First-principles data

## PdTeSe (Pmn2_1, #31)
DFT (PBEsol) results
volume: 22.5 Å³ per atom

## fcc argon
rVV10 results
volume: 33.7 Å³ per atom

## SnSHCl (R3m, #160)
optB86b-vdW results
remark: doubtful: it includes the strain energy of another functional's geometry
energy of formation: -0.09 eV per atom

## Zn3Au2Ni3 (P-4m2, #115), uniaxially strained by +1.5% along [001]
revTPSS results
volume: 12.8 Å³ per atom

## Ga3Al3Rh4Ir2 (Pmmm, #47), ε = +2.4% along [100], all other strain components zero
hybrid DFT (HSE06) results
remark: doubtful: the average over energy may be far from the value at the Fermi level itself, and can even change the other way
density of states within about 0.4 eV of the Fermi level: 0.245 states/eV per atom

## Zn4PdSc5 (P4/mmm, #123)
PET-OMAD-S (machine-learned potential) results
energy of formation: -0.50 eV per atom

## CuGaO2 (Pna21), -2.4% biaxial strain in the (010) plane
MACE-MPA-0 (machine-learned potential) results
volume: 12.0 Å³ per atom
experiment: unstrained CuGaO2 (Pna21): volume 11.90 Å³/atom (293 K, diffraction)

## LaNiPd3In (R3m)
PET-OMat-S (machine-learned potential) results
remark: without LO-TO splitting
top optical phonon: 246 cm⁻¹

## CaAlSbS (R3m)
DFT (PBEsol) results
volume: 29.9 Å³ per atom

## AlGaPAs (Pmm2, #25)
hybrid DFT (HSE06) results
calculated band gap: 1.93 eV

## GaScBr6 (Fm-3m, #225)
TASK results
remark: doubtful
hole mass (harmonic mean over directions): 1.127 m_e

## Ga4InP2As3 (Imm2, #44)
DFT (r2SCAN) results
density: 4.976 g/cm³
mean distance to the nearest neighbour: 2.418 Å
lattice constant a: 3.997 Å
lattice constant b: 20.08 Å
lattice constant c: 5.657 Å
mean distance from the As site to its 4 nearest neighbours: 2.498 Å

## AgSb2Br12 (P-1)
r²SCAN+D3(BJ) results
energy of formation: -0.61 eV per atom

## C8H8OS2 (P-1, #2)
r²SCAN+D3(BJ)-ATM results
remark: doubtful: the cell may not be fully relaxed
calculated band gap: 2.19 eV

## Mo2Zr3HfSi4 (Amm2, #38)
DFT (r2SCAN) results
volume: 17.0 Å³ per atom

## C6H4ClNO2 (P-1), at 4.5 GPa
HSE06+D3 results
calculated band gap: 4.15 eV

## chalcopyrite BeCN2 (I-42d)
DFT (LDA) results
volume: 6.0 Å³ per atom

## TiSn3S6Se2 (C2), at 1 GPa
hybrid DFT (HSE06) results
calculated band gap: 0.89 eV

## niobium oxide dibromide (C2/m, #12)
SCAN+rVV10 results
volume: 22.7 Å³ per atom

## CdHg3Zn4Se8 (P3m1), on the lattice of CdHg3Zn4S8
r²SCANh results
calculated smallest direct gap: 0.963 eV

## TaZrN2 (Pmma, #51)
LAK results
density of states within about 0.2 eV of the Fermi level: 0.400 states/eV per atom

## SnPt2S2Se4 (P3m1), +1.2% uniaxial strain along [1-100]
r²SCAN+D3(BJ) results
energy relative to the unstrained cell: 1.204 meV/atom
uniaxial stress, positive in tension: 1.502 GPa

## VHf2S6 (R-3, #148), at a pressure of 2 GPa
DFT (LDA) results
spin polarisation near the Fermi level: 90.52 %
largest spin moment on one atom: 0.885 μB

## TiIr (P4/mmm), +0.8% uniaxial strain along [110]
DFT (LDA) results
volume: 14.3 Å³ per atom
experiment: unstrained TiIr (P4/mmm): volume 15.21 Å³/atom (diffraction)